DFT-PBEsol gives layered perovskite lanthanum dititanate [P2$_{1}$] an E$_{f}$ of -3.42 eV/atom.
In experiments on CaI2 (P-3m1), the formation enthalpy is -127.8 kcal/mol. B3LYP gives trigonal calcium iodide [P$\bar{3}$m1] (remark: it relaxed far from the starting structure) an E$_{f}$ of -1.90 eV/atom.
r²SCAN+rVV10, corrected for spin-orbit coupling predicts that trirutile cobalt antimonate has an E$_{f}$ of -1.57 eV/atom.
vdW-DF2 gives rhombohedral praseodymium aluminate an E$_{f}$ of -3.56 eV/atom.
Measurements on HgF2 (Fm-3m) find a formation enthalpy of -100 kcal/mol (298 K). HSE06, corrected for spin-orbit coupling gives fluorite-type mercury(II) fluoride an E$_{f}$ of -1.47 eV/atom.
When Li3N (P6/mmm) is measured, the formation enthalpy is -165 kJ/mol (298 K). DFT-PBE gives α-lithium nitride an E$_{f}$ of -0.38 eV/atom.
revTPSS predicts that orthorhombic Ba$_{2}$YInTe$_{5}$ [Cmc2$_{1}$] has an E$_{f}$ of -1.40 eV/atom.
MS2 gives monoclinic sodium iridate [C2/m] an E$_{f}$ of -1.23 eV/atom.
vdW-DF-cx predicts that tetragonal Rh$_{2}$TiSn [I4/mmm] has an E$_{f}$ of -0.75 eV/atom.
HSE06+D3 gives CsNbB2O6 [Pmn21] an E$_{f}$ of -2.61 eV/atom.
r²SCAN+D4 gives hexagonal La$_{5}$Ge$_{3}$ [P6$_{3}$/mcm] an E$_{f}$ of -0.81 eV/atom.
PBE+D3 predicts that cubic CdSc$_{2}$S$_{4}$ [Fd$\bar{3}$m] has an E$_{f}$ of -1.63 eV/atom.
In experiments on CdCO3 (R-3c), the formation enthalpy is -750.6 kJ/mol, or -1.556 eV/atom. RPA gives otavite (CdCO3) [R-3c] (on the r2SCAN structure) an E$_{f}$ of -1.49 eV/atom.
Experiment gives TiRu (Pm-3m) a formation enthalpy of -154 kJ/mol (calorimetry). DFT (LDA) gives B2 TiRu an E$_{f}$ of -0.76 eV/atom.
r²SCAN, corrected for spin-orbit coupling predicts that Fe2P-type Pt$_{2}$Ge has an E$_{f}$ of -0.31 eV/atom.
Experiment gives ZnMoO4 (P-1) a formation enthalpy of -1139.7 kJ/mol. DFT-HSE06 gives triclinic zinc molybdate [P$\bar{1}$] an E$_{f}$ of -1.84 eV/atom.
Experiment gives TiSi2 (Fddd) a formation enthalpy of -170 kJ/mol (give or take 0.029, by high-temperature calorimetry). DFT-HSE06 gives C54 titanium disilicide [Fddd] an E$_{f}$ of -0.56 eV/atom.
When K2Se (Fm-3m) is measured, the formation enthalpy is -373 kJ/mol (CaF2 structure (C1), 298 K). HSE06+D3 gives antifluorite potassium selenide [Fm$\bar{3}$m] an E$_{f}$ of -1.27 eV/atom.
When HoRh (Pm-3m) is measured, the formation enthalpy is -174 kJ/mol (298 K, high temperature calorimetry). rev-vdW-DF2 gives cubic HoRh [Pm$\bar{3}$m] an E$_{f}$ of -0.92 eV/atom.
r²SCAN0 gives trigonal rubidium iron molybdate [P$\bar{3}$m1] an E$_{f}$ of -2.12 eV/atom.
Experiment gives Co2Al5 (P63/mmc) a formation enthalpy of -70 kcal/mol (298 K). rev-vdW-DF2 predicts that Co2Al5 [P63/mmc] has an E$_{f}$ of -0.47 eV/atom.
r²SCAN+D4 gives CrC6O6 [Pnma] an E$_{f}$ of -0.77 eV/atom.
DFT-HSE06 predicts that Heusler Pd$_{2}$ZrAl has an E$_{f}$ of -0.94 eV/atom.
HSEsol gives tetragonal Nb$_{5}$Ge$_{3}$ an E$_{f}$ of -0.65 eV/atom.